First-principles data

K4Na2AsBi (P-6m2), substitutional Se impurity at the Bi site, sublattice concentration 1/4 by mBEEF (remark: doubtful: the moment doesn't fit the electron count, so bands are partly filled on this k-mesh) => net spin moment of the cell 0.500 μB, largest spin moment on one atom 0.012 μB
Cu2Ru3O8 (copper ruthenium oxide) (C2/m), (100) face, slab thickness = 4.7 Å by LDA (remark: doubtful: it includes the strain energy of another functional's geometry) => surface energy 0.6 J/m2
Hf3IrAu2Al3 intermetallic (P-62m) by PBEsol => volume 18 Å³/atom
SrCa2O3 (strontium calcium oxide) (P-3m1) by TPSS => hole mass (harmonic mean over directions) 0.841 m_e
MgPd2Ag (P4/mmm), neutral Ag vacancy, 32-atom cell by PBEsol => density of states within about 0.4 eV of the Fermi level 0.387 states/eV per atom
PbGeSi14C4 (P1) by HSE06 (remark: doubtful: it includes the strain energy of another functional's geometry) => formation energy 0.3 eV/atom
FeZrBr6 (C2/m), In substituting for Fe, 1 in 4 by rMS-RPBEl (remark: doubtful: it includes the strain energy of another functional's geometry) => substitution energy -0.1 eV
Pd2NiAu intermetallic (R-3m), (11-20) face, slab thickness = 6.9 Å by SevenNet-0 (machine-learned potential) => surface energy 1.3 J/m2
CsSn2Br5 (cesium tin bromide) (I4/mcm) by HSE06 => volume 37 Å³/atom [experimental value: volume = 34.36 Å³/atom (diffraction)]
Hf2AuN (hafnium gold nitride) (P63/mmc), substitutional Ag impurity at the Au site, sublattice concentration 1/8 by HSE06 (remark: doubtful: it includes the strain energy of another functional's geometry) => substitution energy 0.9 eV
SnSi3 (tin silicide) (P3m1), neutral Si vacancy (site 4 of 9), 36-atom host supercell, Si-rich regime by PBEsol => formation energy 3.1 eV
L21 ZrFe2Si, substitutional Bi impurity at the Si site, sublattice concentration 1/8 by PBEsol+SOC (remark: doubtful) => net spin moment of the cell 0.252 μB, largest spin moment on one atom 0.027 μB
TaW2Mo4 (I4mm), (110) surface, 6.7 Å film by r2SCAN => work function 4.7 eV
K2NaCdF6 (I4/m), neutral F vacancy (2-fold site), 30-atom cell, from the pure elements by PBEsol => formation energy 0.8 eV
Cd4HgS4Se(010) slab (Imm2), slab thickness = 8.3 Å by r2SCAN => ionization potential 5.9 eV
Al5As3Sb2(11-20) slab (R3m), slab thickness = 4.1 Å by PET-MAD-S 1.6 (machine-learned potential) => surface energy 0.6 J/m2